Calculated properties

At the PBE0 level, cubic GaSb shows a calculated max. energy gap near EF of 1.387 eV and a calculated energy gap between occupied and unoccupied states of 1.387 eV. When it is measured, the band gap is 0.68 eV (300 K).
According to HSE06@PBE, orthorhombic GeSe (space group Pnma, orthorhombic) (at a (100) biaxial strain of +2%) has a calculated max. energy gap near EF of 1.454 eV and a calculated energy gap between occupied and unoccupied states of 1.454 eV. Experiment gives unstrained GeSe (Pnma) a band gap of 1.13 eV (single crystal, room-temperature absorption).
At the PBE0 level, TiSnS3Se (space group P3m1) shows a calculated max. energy gap near EF of 1.273 eV and a calculated energy gap between occupied and unoccupied states of 1.273 eV.
At the revPBE level, Sb2SeTe2 (space group R3m) shows a calculated max. energy gap near EF of 0.260 eV and a calculated energy gap between occupied and unoccupied states of 0.260 eV. Measurements on Sb2SeTe2 (R-3m) find a band gap of 0.34 eV (296 K, optical transmission).
At the PBE level, a Br substitutional on S (Br_{S}) in beta-NaS (space group P6_3/mmc, hexagonal) (1 of 16 replaced) shows a calculated max. energy gap near EF of 1.258 eV and a calculated energy gap between occupied and unoccupied states of 0.000 eV.
At the HSE06 level, monoclinic ordered Ge0.5Si2.5N4 (space group Pm, monoclinic) shows a calculated max. energy gap near EF of 5.662 eV and a calculated energy gap between occupied and unoccupied states of 5.662 eV.
According to HSE06@PBE, monoclinic SnGeSiN4 (space group Pm, monoclinic) has a calculated max. energy gap near EF of 2.814 eV and a calculated energy gap between occupied and unoccupied states of 2.814 eV.
According to WC, In substituting for Zn in ZnN2H4Se (space group P21) (1 in 4) has a calculated max. energy gap near EF of 1.626 eV and a calculated energy gap between occupied and unoccupied states of 0.000 eV.
At the HSE06 level, tetragonal ordered Mg0.5Hg0.5S (space group P-4m2, tetragonal) shows a calculated max. energy gap near EF of 2.103 eV and a calculated energy gap between occupied and unoccupied states of 2.103 eV.
At the PBE+D3(BJ) level, a neutral vacancy on the In sublattice (V_{In}) (site 3 of 3) in rhombohedral BiIn3O6 (space group R3, rhombohedral) (30-atom host supercell) shows a calculated max. energy gap near EF of 1.046 eV and a calculated energy gap between occupied and unoccupied states of 0.000 eV.
At the HSE06@PBE level, a neutral vacancy on the Si sublattice (V_{Si}) in tetragonal SiO2 (space group I-4, tetragonal) (36-atom host supercell) shows a calculated max. energy gap near EF of 6.130 eV and a calculated energy gap between occupied and unoccupied states of 6.130 eV. Experiment gives undoped SiO2 (phase not stated) a band gap of 8.95 eV.
According to r2SCAN+rVV10, an Al substitutional on Cd (Al_{Cd}) in monoclinic Cd2Sn2AsP3 (space group C2, monoclinic) (1 of 8 replaced) has a calculated max. energy gap near EF of 0.533 eV and a calculated energy gap between occupied and unoccupied states of 0.000 eV.
According to HSE06@PBE, orthorhombic CsYCdSe3 (space group Cmcm, orthorhombic) has a calculated max. energy gap near EF of 3.121 eV and a calculated energy gap between occupied and unoccupied states of 3.121 eV. In the lab, it shows an optical gap of 2.54 eV (for light along the 11.1 Å axis, at an unstated temperature, by optical absorption, on a single crystal).
According to r2SCAN, a neutral Ga vacancy in GaIn3N4 (space group P-43m) (32-atom cell) has a calculated max. energy gap near EF of 0.254 eV and a calculated energy gap between occupied and unoccupied states of 0.254 eV.
According to HSE06, a neutral Mg-on-Cd antisite in MgCdSSe (space group Pmm2) (32-atom cell) has a calculated max. energy gap near EF of 2.783 eV and a calculated energy gap between occupied and unoccupied states of 2.783 eV.
According to PBE+U, Cl substituting for S (site 3 of 3) in Zn4S3Se (space group Pm) (8.33% Cl) has a calculated max. energy gap near EF of 2.046 eV and a calculated energy gap between occupied and unoccupied states of 0.000 eV.